Computed values

In$_{3}$GaP$_{4}$ (#215) by CHGNet 0.3.0 (machine-learned potential) -> volume per atom 24 Å3/atom
magnesium metavanadate (#12) by DFT-PBEsol -> volume per atom 13 Å3/atom [experiment: volume 11.28 Å³/atom (diffraction)]
InGaAl2P3As (Cm) by DFT-r2SCAN -> volume per atom 22 Å3/atom
In$_{6}$SbAs$_{5}$ (#157) by MACE-MPA-0 (machine-learned potential) -> volume per atom 31 Å3/atom
Sc2Ga4YAlN8 (I-4m2) by DFT-PBEsol -> volume per atom 13 Å3/atom
SiGe (#62) by DFT-PBE -> volume per atom 22 Å3/atom
InB$_{3}$N$_{4}$ (#6) by DFT-PBEsol -> volume per atom 9 Å3/atom
CaBe2Ge2-type LaNi$_{2}$As$_{2}$ by MACE-MPA-0 (machine-learned potential) -> volume per atom 17 Å3/atom
VNbC$_{2}$ (#12) by DFT-PBEsol -> volume per atom 10 Å3/atom
HZO (#50) by DFT-PBE -> volume per atom 11 Å3/atom
Ti$_{3}$GeO$_{8}$ (#71) by MACE-MPA-0 (machine-learned potential) -> volume per atom 10 Å3/atom
RhPt (R-3m) by PET-MAD-S 1.6 (machine-learned potential) -> volume per atom 15 Å3/atom
HfZr3O8 (P1) by DFT-PBEsol -> volume per atom 11 Å3/atom
ThGaSi (#119) by r2SCAN+D3(BJ)-ATM -> volume per atom 21 Å3/atom
Pd$_{2}$GeSi (#26) by DFT-r2SCAN -> volume per atom 15 Å3/atom
CdZnSiS$_{4}$ (#74) by DFT-PBE -> volume per atom 20 Å3/atom
CoAlO$_{3}$ (#148) by PET-MAD-S 1.6 (machine-learned potential) -> volume per atom 9 Å3/atom
Ag$_{4}$AuCuSn$_{6}$ (#148) by PET-OMAD-S (machine-learned potential) -> volume per atom 22 Å3/atom
Cd2MgZnS2Se2 (Fmm2) by PBE+U -> volume per atom 26 Å3/atom
MgAg (R-3m) by DFT (LDA) -> volume per atom 17 Å3/atom [experiment: MgAg (Pm-3m): volume 18.00 Å³/atom (diffraction)]
CoC$_{2}$N$_{2}$S$_{2}$ (#12) by r2SCAN+rVV10 -> volume per atom 15 Å3/atom [experiment: volume 16.72 Å³/atom (300 K, diffraction)]
GaScAlN$_{3}$ (#44) by MACE-MPA-0 (machine-learned potential) -> volume per atom 10 Å3/atom
HfZrSi2SeS (P4mm) by r2SCAN+rVV10 -> volume per atom 18 Å3/atom
MgH4ZnO4 (P2/m) by MACE-MPA-0+D3(BJ) (machine-learned potential) -> volume per atom 8 Å3/atom